Crystal; Space group; Case; Method; Result; measured
Pb2SeTe; R-3m, #166; (0001) plane strained biaxially by +1%, remaining dimensions unchanged; WC; theoretical direct gap E_g,dir 0.590 eV; unstrained PbSe0.5Te0.5 (alloy, Fm-3m): band gap = 0.3 eV (300 K, optical gap)
TiSiC2; R3m; +2.4% uniaxial strain along [0001]; PBEsol; average strain perpendicular to the loading direction -0.490 %; -
K2SeOF4; Cmcm; -; r²SCAN; harmonic mean of the directional hole effective masses 6.440 m_e; -
SnO2; P3221; -; HSE06; theoretical energy band gap 3.39 eV; SnO2 (tetragonal): band gap = 3.6 eV (bulk value)
InGaAl2N4; P-42m; -; PBE; "elastic modulus C33 234.4 GPa; elastic modulus C44 129.8 GPa"; -
RhCo3; P2_1/m, #11; ε_biax = -4.5% in the (100) plane; SevenNet-l3i5 (machine-learned potential); cell volume per atom 11.7 A^3/atom; -
ZrTiCo2As2; P-4m2, #115; -; PBEsol; "softest optical mode frequency at q = 0 (negative if unstable) 141.8 cm-1; average high-frequency dielectric constant 18.73; n_avg (long-wavelength limit, mean over directions) 4.328"; -
TiSnTe4; -; sheet; r²SCAN; work function 5.37 eV; -
NaNbN2; R-3m, #166; (0001) plane strained biaxially by +3%, remaining dimensions unchanged; SCAN; average electron effective mass 0.71 m_e; -
Li3AlAs2Mo2O14; P-1; -; PBE; cell volume per atom 11.6 A^3/atom; volume = 11.31 Å³/atom (298 K, diffraction)
Ti; Im-3m, #229; -; BLYP; cell volume per atom 17.7 A^3/atom; volume = 17.68 Å³/atom (298 K, diffraction)
Bi2Sb4Te9; -; sheet, +2% equibiaxial in-plane strain; PW91; harmonic mean of the directional hole effective masses 1.005 m_e; -